Calculated properties

Within HSE06, GaCoF6 (space group R-3) (+0.75% uniaxial strain along [0001]) is found to have a net moment of 0.50 μB/atom.
Within PBEsol, Mn3Pt (space group P-4m2) (+1.6% uniaxial strain along [100], other dimensions held) is found to have a net moment of 0.00 μB/atom.
Within PBEsol, SmTi2FeN (space group P4/mmm) (at 3 GPa) is found to have a net moment of 1.40 μB/atom.
Within TM, CoNi2Ga (space group P4/mmm) (-1% biaxial strain in the (001) plane) is found to have a net moment of 0.52 μB/atom.
Within PBEsol+SOC, KSmO2 (space group R-3m) is found to have a net moment of 1.24 μB/atom.
Within rev-vdW-DF2, PuIn2 (space group P6/mmm) (remark: not the ground state) is found to have a net moment of 1.89 μB/atom.
Hf4VS9Te (space group P3m1) (on the lattice of Hf4ZrS9Te) was studied in rev-vdW-DF2, where its net moment equals 0.07 μB/atom.
Within BEEF-vdW, Mn3Pd4In (space group I4/mmm) (at 2 GPa) (remark: not the ground state; doubtful: it relaxed to a cell whose proportions differ from the given one's by over 8%) is found to have a net moment of 1.66 μB/atom.
MnFe2Al (space group P4/mmm) (on the lattice of MnFe2Ga) was studied in LDA, where its net moment equals 1.33 μB/atom. As measured, unstrained MnFe2Al (Fm-3m) has a saturation moment per atom of 0.3425 μB (2 K, spontaneous magnetization).
IrTl2PO8 (space group Cmmm) was studied in r2SCAN, where its net moment equals 0.13 μB/atom.
Within PBEsol, Ni7Si (space group Fm-3m) (+2.4% uniaxial strain along [111]) is found to have a net moment of 0.33 μB/atom.
MnFeCoPt (space group I-4m2) was studied in LDA (remark: not the ground state), where its net moment equals 0.61 μB/atom.
FeAlSn (space group I4mm) (+1.5% biaxial strain in the (001) plane) was studied in vdW-DF-cx, where its net moment equals 0.33 μB/atom.
Within r2SCAN, Cs2MoBr5I (space group I4mm) is found to have a net moment of 0.22 μB/atom.
Rb2VBr5 (space group I4mm) (-1.6% uniaxial strain along [001]) was studied in PBEsol+SOC, where its net moment equals 0.25 μB/atom.
Mn2CoGe (space group P4/mmm) was studied in LDA, where its net moment equals 1.33 μB/atom. When Mn2CoGe (F-43m) is measured, the saturation moment per atom is 0.7475 μB (polycrystal, 5 K, SQUID).